Compound  Symmetry  System  Method  Average volume per atom [Å³/atom]  observed
GeSi11  Pmm2  -  Tersoff (force field)  20.2  -
Ba₂Ti₂Se₃Te₃  No. 187  -  GGA-PBEsol  28.7  -
SrBaRu2O6  P4/mmm  -  GGA-PBEsol  12.3  -
Ag₅AuSn₂  No. 25  -  PET-OMAD-S (machine-learned potential)  18.1  -
ordered Sn₀.₅Si₀.₅O₂  No. 65  +0.5% uniaxial strain along [100]  MACE-MPA-0 (machine-learned potential)  10.2  -
Fe₂CoNi  No. 65  -  MACE-MPA-0 (machine-learned potential)  11.5  -
CuO  No. 131  +1.5% biaxial strain in the (001) plane  vdW-DF-cx  11.1  unstrained CuO (C2/c): volume 10.11 Å³/atom (diffraction)
ordered Hf₀.₂₅Zr₀.₇₅O₂  No. 25  +0.8% biaxial strain in the (100) plane  PET-MAD-S 1.6+D3(BJ) (machine-learned potential)  11.3  -
InGa₂As₂Sb  No. 156  -  r²SCAN+rVV10  26.5  -
rhombohedral LaAlO3  R-3c  +1% uniaxial strain along [0001]  SevenNet-l3i5+D3(BJ) (machine-learned potential)  11.0  unstrained LaAlO3 (R-3c): volume 10.85 Å³/atom (diffraction)
Ta₂Nb₂C₃Si  No. 160  -  DFT-LDA  12.3  -
Sc₂InGaO₆  No. 146  +1.5% biaxial strain in the (0001) plane  GGA-PBEsol  11.6  -
Ag₂CuIn  No. 123  at 16 GPa  GGA-PBEsol  14.8  -
ordered Zr₀.₅Ti₀.₅O₂  No. 8  +0.8% uniaxial strain along [010]  PET-OMAD-S (machine-learned potential)  13.4  -
CsCl-type RuSi  No. 221  -  r²SCAN  12.4  -
KAlSn₂O₆  No. 123  -  MACE-MPA-0 (machine-learned potential)  13.1  -
CdMgC₂S₆  No. 148  -  r²SCAN  19.2  -
K₂HgO₂  No. 139  +0.5% uniaxial strain along [110]  PET-OMat-S (machine-learned potential)  22.7  unstrained K2HgO2 (I4/mmm): volume 21.47 Å³/atom (diffraction)
InCr₃O₆  No. 146  -  PBE+U  11.0  -
TiNb3Al2C2  P3m1  -1.2% biaxial strain in the (0001) plane  PET-MAD-S 1.6 (machine-learned potential)  14.1  -
Ni6TlAlN2  P4/mmm  +2.25% biaxial strain in the (001) plane  GGA-PBEsol  11.1  -
GeBi₂Te₄  No. 160  -  DFT-LDA  31.0  GeBi2Te4 (R-3m): volume 29.61 Å³/atom (diffraction)
1T-CrSe₂  -  +0.75% biaxial strain in the (0001) plane  rev-vdW-DF2  19.9  -
SrNaIn₂  No. 225  -1.6% uniaxial strain along [110]  GGA-PBE  30.5  -